Calculated properties

## InGa₂P₃ (space group R3, No. 146)
DFT-PBEsol results
volume: 21.8 Å³/atom

## Mn₃Co₃Sn₂ (space group P4mm, No. 99), uniaxial strain ∥ [100]: +1.5%
SevenNet-l3i5 (machine-learned potential) results
remark: not the ground state
volume: 13.8 Å³/atom

## SrAu5 (space group P6/mmm)
PET-OMAD-S (machine-learned potential) results
volume: 20.6 Å³/atom
lab value: volume 21.10 Å³/atom (diffraction)

## Hf₂PtCu (space group P4/mmm, No. 123)
SevenNet-l3i5 (machine-learned potential) results
volume: 17.8 Å³/atom

## InGa3Al2P6 (space group P3m1)
GFN1-xTB (tight binding) results
volume: 22.5 Å³/atom

## Ni₂Cu (space group Fm3̄m, No. 225), at p = 20 GPa
optB88-vdW results
volume: 11.9 Å³/atom

## TiMoSi₂ (space group Pmc2₁, No. 26), (100) in-plane biaxial strain of +1.5%
optB88-vdW results
volume: 14.7 Å³/atom

## In₂AlSb₃ (space group P3m1, No. 156)
PET-MAD-S 1.6 (machine-learned potential) results
volume: 33.1 Å³/atom

## TaAs (space group I4₁md, No. 109), (110) in-plane biaxial strain of +1.5%
PET-OMat-S (machine-learned potential) results
volume: 18.0 Å³/atom

## cubic BaFeO₃ (space group Pm3̄m, No. 221), (001) in-plane biaxial strain of +1%
DFT-PBE results
volume: 12.6 Å³/atom
lab value: unstrained BaFeO3 (R3m): volume 13.08 Å³/atom (293 K, diffraction)

## Na (space group Im3̄m, No. 229)
DFT-PBEsol results
volume: 35.8 Å³/atom
lab value: volume 39.49 Å³/atom (293 K, diffraction)

## ramsdellite MnO₂ (space group Pnma, No. 62), (001) in-plane biaxial strain of +1.5%
SevenNet-l3i5 (machine-learned potential) results
volume: 10.7 Å³/atom
lab value: unstrained MnO2 (Pnma): volume 9.96 Å³/atom (diffraction)

## Ni₃Zn₂Ga (space group P4/mmm, No. 123)
DFT-PBEsol results
volume: 11.7 Å³/atom

## LaSbSc2O6 (space group R32), at 16 GPa
DFT-r2SCAN results
volume: 12.0 Å³/atom

## InS (space group R3m, No. 160)
MACE-MPA-0+D3(BJ) (machine-learned potential) results
volume: 27.0 Å³/atom
lab value: InS (Pnnm): volume 23.29 Å³/atom (diffraction)

## Ga₃P₂As (space group P3m1, No. 156)
PET-OMat-S (machine-learned potential) results
volume: 21.8 Å³/atom

## Sn₂PbSi (space group R3m, No. 160)
DFT-PBEsol results
volume: 32.3 Å³/atom

## K₆ZnTe₄ (space group P6₃mc, No. 186)
DFT-PBE results
volume: 40.2 Å³/atom

## Li₃ZnSn (space group R3m, No. 160), uniaxial strain ∥ [0001]: +1.2%
PET-MAD-S 1.6 (machine-learned potential) results
volume: 16.9 Å³/atom

## NbHf₃O₈ (space group P2/m, No. 10)
MACE-MPA-0 (machine-learned potential) results
volume: 12.7 Å³/atom

## rhodochrosite (MnCO₃) (space group R3̄c, No. 167)
DFT-r2SCAN results
volume: 10.2 Å³/atom
lab value: volume 10.32 Å³/atom (diffraction)

## MgZn2HgSe4 (space group Pmm2)
MACE-MPA-0 (machine-learned potential) results
volume: 26.2 Å³/atom

## SnO₂ (space group P4₂/nmc, No. 137)
DFT-PBE results
volume: 11.8 Å³/atom
lab value: SnO2 (P42/mnm): volume 11.92 Å³/atom (diffraction)

## Ba₄Hf₃ZrO₁₀S₂ (space group P4mm, No. 99), (001) in-plane biaxial strain of -1%
MACE-MPA-0 (machine-learned potential) results
volume: 16.6 Å³/atom